1. Al<sub>4</sub>C<sub>3</sub> (C2/m): DFT (r2SCAN) E<sub>onset</sub> (α = 10 μm⁻¹) 3.775 eV, reflectance at 589 nm 23.07 %, real part of the complex refractive index at 589 nm 2.849, extinction coefficient at 589 nm 0.001, real part of the complex refractive index at 193 nm 2.424, extinction coefficient at 193 nm 2.316; vs lab value: Al4C3 (hexagonal, R-3m): refractive index 2.7 (at 589 nm)
2. Ca9Te2SeC9 (P-62m): rSCAN E<sub>onset</sub> (α = 10 μm⁻¹) 2.238 eV, reflectance at 589 nm 27.36 %, real part of the complex refractive index at 589 nm 3.190, extinction coefficient at 589 nm 0.103, real part of the complex refractive index at 193 nm 1.943, extinction coefficient at 193 nm 1.762
3. RhRb<sub>2</sub>Cs<sub>2</sub>O<sub>4</sub> (Cm): M06-SX E<sub>onset</sub> (α = 10 μm⁻¹) 3.646 eV, reflectance at 589 nm 11.00 %, real part of the complex refractive index at 589 nm 1.992, extinction coefficient at 589 nm 0.000, real part of the complex refractive index at 193 nm 1.970, extinction coefficient at 193 nm 0.267
4. Cd2Zn4S3Se3 (Cm): DFT (r2SCAN) E<sub>onset</sub> (α = 10 μm⁻¹) 3.247 eV, reflectance at 589 nm 21.64 %, real part of the complex refractive index at 589 nm 2.732, extinction coefficient at 589 nm 0.130, real part of the complex refractive index at 193 nm 2.421, extinction coefficient at 193 nm 2.188
5. corundum-type In2O3 (R-3c): DFT (PBEsol) E<sub>onset</sub> (α = 10 μm⁻¹) 2.805 eV, reflectance at 589 nm 17.34 %, real part of the complex refractive index at 589 nm 2.395, extinction coefficient at 589 nm 0.251, real part of the complex refractive index at 193 nm 2.002, extinction coefficient at 193 nm 0.984; vs lab value: In2O3 (Ia-3): refractive index 2.093 (at 589.3 nm, minimum-deviation prism)
6. Rh2BiPS2 (P21): DFT (PBEsol) E<sub>onset</sub> (α = 10 μm⁻¹) 1.163 eV, reflectance at 589 nm 52.03 %, real part of the complex refractive index at 589 nm 4.612, extinction coefficient at 589 nm 2.639, real part of the complex refractive index at 193 nm 1.492, extinction coefficient at 193 nm 1.888
7. AgSbSe (Pnma): LC-ωPBE E<sub>onset</sub> (α = 10 μm⁻¹) 5.400 eV, reflectance at 589 nm 16.99 %, real part of the complex refractive index at 589 nm 2.402, extinction coefficient at 589 nm 0.000, real part of the complex refractive index at 193 nm 3.209, extinction coefficient at 193 nm 0.921
8. ordered Zn<sub>0.2</sub>Cd<sub>0.8</sub>Se (I-4): mBJ E<sub>onset</sub> (α = 10 μm⁻¹) 3.404 eV, reflectance at 589 nm 19.88 %, real part of the complex refractive index at 589 nm 2.603, extinction coefficient at 589 nm 0.115, real part of the complex refractive index at 193 nm 1.966, extinction coefficient at 193 nm 1.846